First-principles data

r2SCAN predicts that HgMg4SSe4 (R3m, No. 160) has a mean electron mass of 0.18 electron masses.
MACE-MPA-0 (machine-learned potential) gives AlNbO6Pb2 (P4/mmm, No. 123) an elastic constant C44 of 98.32 GPa, a Poisson's ratio (Hill average) of 0.268, a longitudinal speed of sound in a polycrystal of 5.935 km/s, a transverse speed of sound in a polycrystal of 3.341 km/s and an elastic Debye temperature of 473.1 K.
r2SCAN+D4 predicts that AgAuBa2O4 (C2/m, No. 12) (remark: doubtful: the cell and its end members may not have kept one structure) has an energy of mixing from BaAuO2 and BaAgO2 in the C2/m structure of 54.26 meV/atom.
r2SCAN gives BeGeSb2 (I-42d, No. 122) (remark: without LO-TO splitting) a top optical phonon of 499 cm⁻¹.
PBEsol predicts that BaN2S2Sr4 (C2/m, No. 12) has a bulk modulus of 51 GPa.
LDA predicts that BTeTi2 (R-3m, No. 166) has an energy of formation of -0.61 eV per atom.
PBEsol+D3(BJ) gives CsH2I (Pmmn) a volume of 27.4 Å³ per atom.
HSEsol gives Ni2Si2Zr (I4/mmm, No. 139) (remark: without LO-TO splitting) a top optical phonon of 495 cm⁻¹.
PBEsol predicts that Sc4Tb (Fmmm, No. 69) has a density of 4.609 g/cm³, a mean distance to the nearest neighbour of 3.227 Å, a lattice constant a of 4.605 Å, a lattice constant b of 4.607 Å, a lattice constant c of 23.01 Å and a mean distance from the Tb site to its 12 nearest neighbours of 3.291 Å.
PET-OMat-S (machine-learned potential) gives AlGaTe3 (Cc, No. 9) (+2% biaxial strain in the (100) plane) a volume of 34.4 Å³ per atom.
r2SCAN predicts that AsBaPt2 (I-42d, No. 122) (at 1.5 GPa) has a change in volume of -1.933 %.
r2SCAN+D3(BJ)-ATM+SOC predicts that As3BGa2 (P3m1, No. 156) has a volume of 19.5 Å³ per atom.
HSE06 gives AgTiZr (I4mm, No. 107) (-2% uniaxial strain along [100]) (remark: without LO-TO splitting) a top optical phonon of 258 cm⁻¹.
PBEsol gives IrPt7 (Fm-3m, No. 225) a resistivity at 300 K of 12.1 μΩ cm.
r2SCAN+D3(BJ) gives GaInSSe2 (Cc, No. 9) a static permittivity of 10.9.
r2SCAN predicts that rhombohedral KNbO3 (-0.5% biaxial strain in the (10-10) plane) (remark: without LO-TO splitting) has a top optical phonon of 594 cm⁻¹. As measured, unstrained KNbO3 (R3m) has a highest zone-centre phonon of 600 cm⁻¹ (A1(TO) frequency).
HSE06 gives Na2PSe4Tl (I-42m, No. 121) an energy of formation of -0.69 eV per atom.
r2SCAN predicts that Cd6Se5Te (P3m1) has a lattice constant a of 4.389 Å, a lattice constant c of 21.49 Å, a density of 5.543 g/cm³ and a mean distance to the nearest neighbour of 2.671 Å.
r2SCAN gives L12 Pt3Ti a lattice constant a of 3.921 Å, a density of 17.44 g/cm³, a mean distance to the nearest neighbour of 2.772 Å, a shortest distance from Ti to its first shell of neighbours of 2.772 Å and a longest distance from Ti to its first shell of neighbours of 2.772 Å. When Pt3Ti (Pm-3m) is measured, a = 3.898 Å (L1_2, 298 K).
PET-OMat-S (machine-learned potential) gives Ca2SnO4 (Pbam) a volume of 13.5 Å³ per atom. When it is measured, the volume is 13.02 Å³/atom (diffraction).
WC predicts that InLaS2 (R-3m, No. 166) has a calculated band gap of 1.30 eV.
PET-MAD-S 1.6 (machine-learned potential) gives GeLa2Li2Mg2Si3 (C2, No. 5) an energy of formation of -0.62 eV per atom.
r2SCAN gives SiSn (P-6m2, No. 187) (+1% biaxial strain in the (0001) plane) (remark: without LO-TO splitting) a top optical phonon of 438 cm⁻¹.
PBEsol gives ScTlSSe (P-6m2) (remark: doubtful) a mean electronic relative permittivity of 10.11 and a long-wavelength refractive index (mean over directions) of 3.179.